First-principles data

| crystal | space group | theory | cell volume per atom [Å^3/atom] | lab value |
|---|---|---|---|---|
| RbNaBeF4 | P63 | PET-MAD-S 1.6 (machine-learned potential) | 16.1 | - |
| tetragonal Zr₃HfO₈ | I4̄2m, tetragonal | DFT (PBE) | 11.5 | - |
| HfSSe | P21/m | PBE+D3(BJ) | 23.0 | - |
| hexagonal NbNaS₂ | P6₃/mmc, hexagonal | DFT (PBE) | 18.0 | volume 17.81 Å³/atom (diffraction) |
| tetragonal Ta₂TiN₃ | I4/mmm, tetragonal | PET-OMAD-S (machine-learned potential) | 10.2 | - |
| wurtzite mercuric sulfide | - | Stillinger-Weber (force field) | 25.1 | HgS (F-43m): volume 25.05 Å³/atom (diffraction) |
| tetragonal silicon diselenide | I4̄2d, tetragonal | SevenNet-l3i5+D3(BJ) (machine-learned potential) | 25.0 | SiSe2 (Ibam): volume 28.25 Å³/atom (diffraction) |
| tetragonal AgAl | P4/mmm, tetragonal | MACE-MPA-0 (machine-learned potential) | 16.8 | AgAl (R-3m): volume 17.18 Å³/atom (diffraction) |
| orthorhombic NbTaVC₃ | Imm2, orthorhombic | PET-OMat-S (machine-learned potential) | 10.7 | - |
| Pb2SeS | P4/mmm | rVV10+SOC | 28.8 | - |
| monoclinic TiHfGeSi₃ | C2, monoclinic | SevenNet-l3i5 (machine-learned potential) | 15.6 | - |
| monoclinic ReMoS₄ | Pm, monoclinic | r2SCAN+D3(BJ)-ATM | 18.0 | - |
| monoclinic MoWS₂Te₂ | Cm, monoclinic | PET-OMAD-S+D3(BJ) (machine-learned potential) | 20.1 | - |
| W2S3Se | Pm | PBE+D3(BJ) | 18.0 | - |
| orthorhombic Ga₃AlK₂Rb₂H₁₆ | Fmmm, orthorhombic | DFT (PBEsol) | 12.1 | - |
| monoclinic RbKCs₂S₆ | Cm, monoclinic | DFT (PBEsol) | 30.3 | - |
| triclinic Ga₂InAl₃As₆ | P1, triclinic | PET-OMat-S+D3(BJ) (machine-learned potential) | 23.7 | - |
| monoclinic Sn₄Pb₆Se₃STe₆ | C2, monoclinic | MACE-MPA-0 (machine-learned potential) | 32.1 | - |
| Na2MgPb | P63/mmc | PET-OMAD-S (machine-learned potential) | 28.3 | volume 28.75 Å³/atom (293 K, diffraction) |
| beta-molybdenum disilicide | P6₂22, hexagonal | DFT (PBE) | 13.6 | MoSi2 (I4/mmm): volume 13.42 Å³/atom (diffraction) |
| EuGe2-type calcium disilicide | - | DFT (PBE) | 21.7 | volume 22.25 Å³/atom (diffraction) |
| triclinic MoTaW₁₂ | P1̄, triclinic | DFT (PBEsol) | 15.8 | - |
| HfNbW4Zr2Si8 | Pm | r2SCAN meta-GGA | 15.5 | - |
| rhombohedral CdIr₄ | R3̄m, rhombohedral | PET-OMAD-S (machine-learned potential) | 14.8 | - |
| zinc-blende ZnO | - | DFT (PBE) | 12.4 | ZnO (P63mc): volume 11.90 Å³/atom (298 K, diffraction) |
| orthorhombic SnGaCa₂ | Amm2, orthorhombic | PET-OMat-S (machine-learned potential) | 28.8 | - |
| rhombohedral NbTaLi₂O₆ | R3, rhombohedral | r2SCAN meta-GGA | 10.5 | - |
| monoclinic Sn₂GeSe₆ | C2/m, monoclinic | PBE+D3(BJ) | 24.4 | - |
| ferroelectric lithium tantalate | R3c, rhombohedral | DFT (PBE) | 10.8 | volume 10.57 Å³/atom (293 K, diffraction) |
| Ga3AlIn2Sb6 | Cm | MACE-MPA-0 (machine-learned potential) | 25.7 | - |
| rhombohedral Al₅P₂As₃ | R3m, rhombohedral | r2SCAN meta-GGA | 21.9 | - |
| CuAlH4 | Cmmm | DFT (PBE) | 8.3 | - |